First-principles data

compound & symmetry & case & method & remark & result & measured \\
\hline
MnNi$_3$B$_2$C$_2$ & P$\bar{6}$m2, no. 187 & - & PBEsol & - & net magnetic moment μ 0.1 μB/atom & - \\
Fe$_3$Ni$_3$Si$_2$ & Pmmm, no. 47 & -1% biaxial strain in the (100) plane & PBE & - & net magnetic moment μ 0.8 μB/atom & - \\
SiGe$_3$ & P$\bar{4}$m2, no. 115 & +2.4% biaxial strain in the (001) plane & HSE06 & - & theoretical direct band gap 0.896 eV & - \\
In$_2$GaAlO$_6$ & P$\bar{6}$m2, no. 187 & +2.25% uniaxial strain along [0001] & PBEsol & - & strain averaged over the two transverse directions -0.640 % & - \\
InGaAs2 & P3m1 & - & PBE & - & softest optical mode frequency at q = 0 (negative if unstable) 36.94 1/cm & - \\
Th$_3$Tl$_5$ & Cmcm, no. 63 & - & MACE-MPA-0 (machine-learned potential) & - & mean atomic volume 29 Å³ per atom & - \\
Eu2HgAl & Fm-3m & - & PBE & - & average v$_F$ 2.053 10⁵ m/s; largest single-site spin moment (m$_{max}$) 6.548 Bohr magnetons & - \\
CoCu & P6$_3$/mmc, no. 194 & - & PBE & - & heat of formation 0.1 eV per atom & - \\
NaSbO3 & P4/mbm & - & PBEsol & - & softest optical mode frequency at q = 0 (negative if unstable) 103.1 1/cm; mean electronic dielectric constant ε$_∞$ 4.484 & - \\
Cu$_2$InAlS$_4$ & I$\bar{4}$, no. 82 & +1% biaxial strain in the (001) plane & PBE+D3(BJ) & - & strain energy per atom 0.754 meV atom⁻¹; mean biaxial stress (tension positive) 0.714 GPa & - \\
chalcopyrite AgInSe$_2$ & - & - & PBE & without LO-TO splitting & highest phonon wavenumber at q = 0 (without LO–TO splitting) 191 1/cm & highest zone-centre phonon = 219 cm⁻¹ (single crystal, polarised far-infrared reflectivity at room temperature) \\
RuNbO4 & Cmmm & - & MACE-MPA-0 (machine-learned potential) & without LO-TO splitting & highest phonon wavenumber at q = 0 (without LO–TO splitting) 608 1/cm & - \\
NbSiCSn & P3m1, no. 156 & - & MACE-MPA-0 (machine-learned potential) & - & softest optical mode frequency at q = 0 (negative if unstable) -47.59 1/cm & - \\
PbZrO2I2 & P4mm & - & SevenNet-0+D3(BJ) (machine-learned potential) & - & softest optical mode frequency at q = 0 (negative if unstable) 51.45 1/cm & - \\
MgZn3O4 & Cm & -1.2% biaxial strain in the (100) plane & r2SCAN & - & mean atomic volume 12 Å³ per atom & - \\
SnSiC$_2$ & P6$_3$mc, no. 186 & - & PBE & without LO-TO splitting & highest phonon wavenumber at q = 0 (without LO–TO splitting) 872 1/cm & - \\
CsNi$_2$F$_5$ & Imma, no. 74 & - & PBE+U & - & net magnetic moment μ 0.0 μB/atom & - \\
Zn$_5$HgSe$_2$Te$_4$ & P3m1, no. 156 & - & PBE & without LO-TO splitting & highest phonon wavenumber at q = 0 (without LO–TO splitting) 217 1/cm & - \\
BiScO$_3$ & P4mm, no. 99 & at 8 GPa & PBEsol & - & lattice constant a 3.794 Å; c 4.557 Å; ρ 7.644 g/cm³; avg. NN distance r$_{NN}$ 2.036 Å; shortest bond length from Sc to its first coordination sphere 1.925 Å; longest center-to-vertex distance in the Sc coordination polyhedron 2.010 Å & - \\
ZrTiGe$_2$ & R$\bar{3}$m, no. 166 & -0.8% uniaxial strain along [0001] & PBE & - & electronic DOS in a window of about ±0.2 eV centered on the Fermi energy 0.264 states/eV per atom; strain energy per atom 0.157 meV atom⁻¹; uniaxial tensile stress (negative in compression) -0.254 GPa & - \\
CdV$_2$SnO$_6$ & R3, no. 146 & - & PBEsol+U & - & net magnetic moment μ 0.2 μB/atom & - \\
CsF$_6$ScTl$_2$ & I4/m & under 8 GPa pressure & LAK & - & conduction-band effective mass 0.47 mₑ & - \\
Ni$_2$Ge$_3$ & P$\bar{3}$m1, no. 164 & - & PET-OMat-S (machine-learned potential) & without LO-TO splitting & highest phonon wavenumber at q = 0 (without LO–TO splitting) 221 1/cm & - \\
HfO$_2$ & P$\bar{3}$m1, no. 164 & +3.6% shear strain between [11-20] and [0001] & PET-OMat-S+D3(BJ) (machine-learned potential) & - & strain energy per atom 0.445 meV atom⁻¹; shear stress component 0.285 GPa & - \\